{"formula": "Al3PAs2", "sg": "P3m1", "case": "on the lattice of Ga3PAs2", "xc": "PET-OMat-S (machine-learned potential)", "bulk modulus [GPa]": 69}
{"formula": "orthorhombic perovskite LaGaO3", "xc": "DFT-PBE", "mean electron mass [m_e]": 0.50}
{"formula": "Co2Ag3Cu", "sg": "P2/m", "case": "P = 1.5 GPa", "xc": "DFT-PBEsol", "longest distance from Co to its first shell of neighbours [Å]": 2.810, "change in volume [%]": -1.046}
{"formula": "Ti2N2O", "sg": "Cmc21", "xc": "DFT-r2SCAN", "elastic Debye temperature [K]": 436.2}
{"formula": "Sn2CGe", "sg": "Pmn21", "xc": "PET-MAD-S 1.6 (machine-learned potential)", "bulk modulus [GPa]": 78}
{"formula": "SbNbO4", "sg": "Pnna", "xc": "HSE06@PBE", "calculated band gap [eV]": 3.96, "observed": "SbNbO4 (Pna21): band gap 3.1 eV (powder)"}
{"formula": "Ta2O5", "sg": "Cmmm", "xc": "SevenNet-l3i5 (machine-learned potential)", "volume [Å³/atom]": 14.2, "observed": "Ta2O5 (Pmmm): volume 12.73 Å³/atom (diffraction)"}
{"formula": "fluorite-type SnO2", "sg": "Fm-3m", "xc": "DFT-PBE", "remark": "doubtful", "density of states within about 0.2 eV of the Fermi level [states/eV per atom]": 0.015, "elastic constant C11 [GPa]": 467.9, "elastic constant C12 [GPa]": 45.62, "Poisson's ratio (Hill average)": 0.365, "observed": "SnO2 (P42/mnm): Poisson's ratio 0.29 (single crystal, Voigt-Reuss-Hill average of ultrasonic elastic constants)"}
{"formula": "NaCsTe", "sg": "P4/nmm", "xc": "PBE+SOC", "volume [Å³/atom]": 45.7}
{"formula": "Hf2N", "sg": "P42/mnm", "case": "biaxial ε_∥ = +3.6%, (001) plane", "xc": "SevenNet-l3i5 (machine-learned potential)", "remark": "without LO-TO splitting", "top optical phonon [cm-1]": 422}
{"formula": "wurtzite InAs", "sg": "P63mc", "xc": "PBE0", "calculated smallest direct gap [eV]": 1.073, "observed": "InAs (wurtzite, P63mc): band gap 0.44 eV (nanostructure, 300 K, polarized photocurrent spectroscopy)"}
{"formula": "L10 AgAu", "sg": "P4/mmm", "case": "under uniaxial strain of +2% in the [100] direction", "xc": "DFT-PBEsol", "volume [Å³/atom]": 17.0}
{"formula": "Ba3Ti2SnO9", "sg": "Cmm2", "case": "+2.4% uniaxial strain along [010]", "xc": "DFT-r2SCAN", "volume [Å³/atom]": 13.5}
{"formula": "isoferroplatinum (FePt3)", "xc": "DFT-PBEsol", "remark": "not the ground state", "volume [Å³/atom]": 14.3, "observed": "volume 14.42 Å³/atom (diffraction)"}
{"formula": "MgZn", "sg": "P-6m2", "case": "+1.5% biaxial strain parallel to (0001), zero out-of-plane strain", "xc": "DFT-PBE", "calculated band gap [eV]": 0.00, "observed": "unstrained MgZn (oP4 (AuCd type), Pmma): band gap 0 eV (a metal, no gap)"}
{"formula": "NaLiMn3O6", "sg": "C2", "case": "under uniaxial strain of +2% in the [100] direction", "xc": "CHGNet 0.3.0 (machine-learned potential)", "volume [Å³/atom]": 11.4}
{"formula": "ZrWN", "sg": "Cm", "xc": "DFT-PBEsol", "density of states within about 0.2 eV of the Fermi level [states/eV per atom]": 0.343}
{"formula": "CdMnSe2", "sg": "R3m", "xc": "DFT-PBE", "energy of formation [eV/atom]": -0.48}
{"formula": "In2SeS", "sg": "P-6m2", "xc": "PBE+D3(BJ)", "elastic constant C13 [GPa]": 12.88, "elastic constant C33 [GPa]": 37.15, "elastic constant C44 [GPa]": 9.01, "Poisson's ratio (Hill average)": 0.276}
{"formula": "KAuSeO6", "sg": "P312", "xc": "MS2", "remark": "doubtful: it includes the strain energy of another functional's geometry", "energy of formation [eV/atom]": -0.57}
{"formula": "CdZn3S4", "sg": "P3m1", "xc": "MACE-MPA-0 (machine-learned potential)", "volume [Å³/atom]": 21.6}
{"formula": "NaSrIn3P4", "sg": "P-43m", "xc": "PET-OMAD-S+D3(BJ) (machine-learned potential)", "energy of formation [eV/atom]": -0.24}
{"formula": "CaSc2NbO6", "sg": "R32", "xc": "MACE-MPA-0 (machine-learned potential)", "volume [Å³/atom]": 12.6}
{"formula": "MnFe2Ni9", "sg": "P-3m1", "xc": "revPBE", "density of states within about 0.4 eV of the Fermi level [states/eV per atom]": 0.778, "spin polarisation near the Fermi level [%]": -36.96, "largest spin moment on one atom [μB]": 3.184}